Simulation summary

| Crystal | Symmetry | System | Method | Remark | Result | lab value |
|---|---|---|---|---|---|---|
| tetragonal HgZn5Te6 | #115 | Sb_Te (site 2 of 3), substituted fraction x = 1/12 | r²SCAN | - | length of lattice vector a 4.344 angstrom; c-axis lattice parameter 18.78 angstrom; average bond length at the dopant site (4 nearest neighbors) 2.600 angstrom; lattice volume change on a per-atom basis -0.340 % | - |
| orthorhombic SiSe (silicon monoselenide) | #36 | nanosheet, thickness of 2 layers | r²SCAN+D3(BJ) | - | direction-averaged hole mass mh (harmonic mean) 1.108 m₀ | - |
| Li4TeO5 | P-1 | F substituting for O (site 5 of 5), 1 in 20 | HSE | - | substitutional energy -0.16 eV | - |
| rhombohedral AgAlS2 (silver aluminum sulfide) | #166 | (11-20) surface plane, 12.3 Å thick layer | HSE | - | E_vac − E_VBM 6.47 eV | - |
| monoclinic SrIn2P2 | #12 | - | r²SCAN | - | VRH shear modulus G 37.31 GPa; VRH Young's modulus 91.83 GPa; ν_VRH 0.230; polycrystalline longitudinal sound velocity 4.731 km s⁻¹; vt (polycrystal) 2.800 km s⁻¹; Debye temperature from elastic wave velocities 309.9 K | - |
| monoclinic Cd2SiF8 | #12 | - | GGA-PBEsol | - | mean atomic volume 12.7 Å³ per atom | - |
| cubic Ba2ZrPdO6 | #225 | V_Zr^0, supercell size: 40 atoms | DFT-LDA | - | net μ_spin per cell 4.004 Bohr magnetons; largest on-site spin moment 0.360 Bohr magnetons | - |
| orthorhombic SrPd2Ga5 | #71 | La_Sr, substituted fraction x = 1/4 | r²SCAN+SOC | doubtful: it includes the strain energy of another functional's geometry | substitutional energy -0.72 eV | - |
| chalcopyrite zinc tin phosphide | - | Zr_Zn, substituted fraction x = 1/10 | HISS | - | calculated widest band gap in the vicinity of the Fermi level 1.100 eV; calculated E_LUMO − E_HOMO 0.789 eV; net μ_spin per cell 2 Bohr magnetons; largest on-site spin moment 0.850 Bohr magnetons | undoped ZnSnP2 (I-42d): band gap 1.67 eV (295 K, band-to-band photoluminescence) |
| BaSi | Pnma | (010) surface, 4.1 Å film | GGA-PBEsol | - | vacuum work function 2.04 eV | - |
| Zn7S5SeTe | R3m | neutral Zn vacancy (site 1 of 7), 42-atom cell | r²SCAN | - | calculated widest band gap in the vicinity of the Fermi level 1.426 eV; calculated E_LUMO − E_HOMO 0.000 eV | - |
| tetragonal Co3NiCu3 | #107 | - | GGA-PBEsol | - | mean atomic volume 10.8 Å³ per atom | - |